Q: What does r²SCAN+U give for Li2CaTiO4 (space group Pc)?
A: The calculated VBM–CBM gap is 5.25 eV.

Q: What does HSE06 hybrid DFT give for Sr$_{2}$GeWO$_{6}$ (space group R3)?
A: The calculated VBM–CBM gap is 2.74 eV.

Q: What does PBE+D3 give for ordered AsCl$_{6}$Br (space group P$\bar{1}$)?
A: The calculated VBM–CBM gap is 1.53 eV.

Q: What does HSE06 hybrid DFT give for shortite Na$_{2}$Ca$_{2}$(CO$_{3}$)$_{3}$?
A: The calculated VBM–CBM gap is 6.57 eV.
When it is measured, the optical gap is 6.05 eV (powder, UV cutoff edge in diffuse reflectance).

Q: What does HSE06 hybrid DFT give for lanthanum yttrium gallium oxide (LaY$_{2}$GaO$_{6}$) (space group P2$_{1}$)?
A: The calculated VBM–CBM gap is 6.21 eV.

Task: estimate the r2SCAN meta-GGA result for strontium calcium germanide (SrCaGe) (space group Pnma).
Answer: calculated VBM–CBM gap 0.74 eV

Task: estimate the HSEsol result for rubidium copper bromide (RbCu$_{4}$Br$_{5}$) (space group F$\bar{4}$3m).
Answer: calculated VBM–CBM gap 1.96 eV

Task: estimate the DD-RSH-CAM with spin-orbit coupling result for lead cadmium fluoride (Pb$_{2}$CdF$_{6}$) (space group P$\bar{6}$2m).
Answer: calculated VBM–CBM gap 5.14 eV

Task: estimate the HSE06 hybrid DFT result for beryllium molybdenum sulfide (Be$_{3}$Mo$_{4}$S$_{11}$) (space group P$\bar{6}$).
Answer: calculated VBM–CBM gap 2.40 eV

Task: estimate the HSE06 hybrid DFT result for barium platinum iodide (Ba$_{6}$PtI$_{10}$) (space group P$\bar{1}$).
Answer: calculated VBM–CBM gap 2.92 eV

Q: What does HSE06 hybrid DFT give for Mg(BF4)I (space group P42/mbc)?
A: The calculated VBM–CBM gap is 5.42 eV.

Q: What does HSE06 hybrid DFT give for Cs$_{4}$Ag$_{4}$Te$_{3}$Cl$_{2}$ (space group P3m1)?
A: The calculated VBM–CBM gap is 1.21 eV.

Task: estimate the DFT (PBE) result for praseodymium lutetium telluride (PrLuTe$_{3}$) (space group Cmcm) (remark: 4f levels left out).
Answer: calculated VBM–CBM gap 0.08 eV

Task: estimate the HSE06 hybrid DFT result for LiBaSF (space group P4/nmm).
Answer: calculated VBM–CBM gap 4.61 eV

Task: estimate the DFT (PBE) result for A15 V$_{3}$Ga (space group Pm$\bar{3}$n).
Answer: calculated VBM–CBM gap 0.00 eV
As measured, it has a band gap of 0 eV (β, Cr3Si type, a metal, no gap).

Task: estimate the HSE06 hybrid DFT result for Cu2ZnTiTe4 (space group I-42m).
Answer: calculated VBM–CBM gap 1.06 eV

Task: estimate the HSE06 hybrid DFT result for CuZn2GaTe4 (space group Pmn21).
Answer: calculated VBM–CBM gap 1.75 eV

Q: What does PBE+U give for Ba4FeO5 (space group Cmcm)?
A: The calculated VBM–CBM gap is 1.28 eV.

Q: What does HSE06 hybrid DFT give for wurtzite BN?
A: The calculated VBM–CBM gap is 6.52 eV.
When BN (hexagonal, P63/mmc) is measured, the band gap is 6.0 eV.

Q: What does r²SCAN+rVV10 give for SrPbP$_{2}$Se$_{6}$ (space group P$\bar{1}$)?
A: The calculated VBM–CBM gap is 2.20 eV.

Q: What does HSE06 hybrid DFT give for Mn$_{2}$Ge$_{3}$O$_{8}$ (space group R$\bar{3}$m)?
A: The calculated VBM–CBM gap is 3.05 eV.

Q: What does r²SCAN+rVV10 give for La$_{4}$O$_{4}$Se$_{3}$ (space group Amm2)?
A: The calculated VBM–CBM gap is 1.78 eV.
Experiment gives La4O4Se3 (Amm2) a band gap of 1.89 eV (diffuse reflectance).

Q: What does HSE06 hybrid DFT give for PbF2 (space group P4/nmm)?
A: The calculated VBM–CBM gap is 5.34 eV.
In experiments on PbF2 (Fm-3m), the band gap is 5.84 eV (298 K, reflectance).

Task: estimate the r²SCAN+U result for NaTi2VO6 (space group C2/m).
Answer: calculated VBM–CBM gap 1.19 eV

Q: What does r²SCAN+rVV10 give for AgBi2AuS4 (space group C2/c)?
A: The calculated VBM–CBM gap is 1.13 eV.

Task: estimate the HSE06 hybrid DFT result for TaNSe (space group P3m1).
Answer: calculated VBM–CBM gap 0.76 eV

Task: estimate the r²SCAN+rVV10 result for manganese chromium titanium nitride (Mn$_{2}$CrTi$_{2}$N$_{5}$) (space group R3m).
Answer: calculated VBM–CBM gap 0.72 eV

Q: What does HSE06 hybrid DFT give for intermetallic CsBaBi (space group P4/nmm)?
A: The calculated VBM–CBM gap is 1.16 eV.

Task: estimate the DFT (PBE) result for Ba2AlS3Cl (space group P21/m).
Answer: calculated VBM–CBM gap 3.02 eV

Q: What does r2SCAN meta-GGA give for Fe2AsS3 (space group P21)?
A: The calculated VBM–CBM gap is 0.29 eV.

Task: estimate the r2SCAN meta-GGA result for strontium ytterbium fluoride (SrYbF$_{4}$) (space group I4$_{1}$/amd).
Answer: calculated VBM–CBM gap 0.00 eV

Q: What does r2SCAN meta-GGA give for U$_{2}$O$_{2}$Cl$_{5}$ (space group C2/m)?
A: The calculated VBM–CBM gap is 0.62 eV.